AK13 predicts that the strontium magnesium sulfide SrMg3S4 [P4/mmm, No. 123] has a calculated band gap of 3.97 eV. HSE gives the Ag-Cu-Pt compound AgCu2Pt [I-4m2, No. 119] a calculated band gap of 0.00 eV. HSE gives Na2PbGeSe4 [Cm] (+0.75% biaxial strain in the (010) plane) a calculated band gap of 2.15 eV. GGA-PBEsol predicts that the zirconium nitride Zr2N [P-31m, No. 162] has a calculated band gap of 0.00 eV. TASK gives CaAgSeCl [R-3m] (+3% biaxial strain in the (0001) plane) a calculated band gap of 2.87 eV. GW (G0W0@HSE06) predicts that MgSc2GeO6 [R-3] (on the lattice of MgY2GeO6) has a calculated band gap of 7.00 eV. r²SCAN0 predicts that the sodium lithium magnesium iodide NaLiMg2I6 [Cm, No. 8] has a calculated band gap of 5.35 eV. HSE predicts that NaAgCdSiTe4 [I-4, No. 82] (same cell size and shape as NaAgZnSiTe4) has a calculated band gap of 2.16 eV. When unstrained GaN (wurtzite, P63mc) is measured, the band gap is 3.4 eV (optical). HSE gives the gallium nitride GaN (+4.5% shear deformation between [0001] and [1-100]) a calculated band gap of 3.07 eV. HSE12 gives the hafnium tungsten titanium oxide HfW2TiO8 [Imm2, No. 44] (same cell size and shape as HfZr2TiO8) a calculated band gap of 0.00 eV. HSE gives full-Heusler MnRh2Ge a calculated band gap of 0.00 eV. GGA-PBEsol predicts that Cu2AuSn2 [P3m1] (at 3 GPa) has a calculated band gap of 0.00 eV. HSE predicts that InAl3AsP3 [R3m, No. 160] has a calculated band gap of 1.89 eV. HSE gives the Zr-Cu-Zn compound Zr2CuZn [P4/mmm, No. 123] (same cell size and shape as Zr2AuZn) a calculated band gap of 0.00 eV. DD-r²SCANH+SOC gives ScSeCl [P6_3mc, No. 186] a calculated band gap of 3.49 eV. HLE17 gives the cadmium mercury zinc selenide CdHgZn2Se4 [Cm, No. 8] (-2% [100] uniaxial strain) a calculated band gap of 1.14 eV.